crystal	symmetry	system	theory	remark	theoretical bandgap [eV]	observed
ordered Hf<sub>2.5</sub>Ti<sub>2.5</sub>Nb	Pm, #6	SL with (m, n) = (1, 1)	PBEsol	-	0.00	-
InGaTe2	-	sheet	SCAN	-	1.56	-
MnPdNi<sub>2</sub>	I-4m2, #119	-	PBEsol	not the ground state	0.00	-
ordered Sn<sub>0.5</sub>Ge<sub>0.5</sub>C	P-4m2, #115	-	HSE06@PBE	-	2.08	-
Mg<sub>3</sub>Sb<sub>2</sub>As<sub>4</sub>	P-43m, #215	-	r2SCAN+SOC	-	0.00	-
ordered Mg<sub>0.5</sub>Cd<sub>0.5</sub>Se	I-42d, #122	-	HSE06@PBE	-	2.44	-
B3 AlAs	-	-	HSE06@PBE	-	2.14	band gap 2.16 eV
Bi2Se2Te	-	sheet	LDA	-	1.00	-
AgLi<sub>2</sub>Sb	Fm-3m, #225	-	PBE	-	0.00	-
Bi<sub>2</sub>S<sub>3</sub>	-	2D form, bilayer, parallel stacking, S above subsurface S	PBE+D3(BJ)	-	0.75	-
PbBr<sub>2</sub>	-	2D form, bilayer, parallel stacking, Br over Br	LDA	-	2.51	-
SnPbS<sub>2</sub>	Pmn2<sub>1</sub>, #31	SL with (m, n) = (2, 2)	rev-vdW-DF2	-	1.00	SnPbS2 (Pnma): optical gap 1.05 eV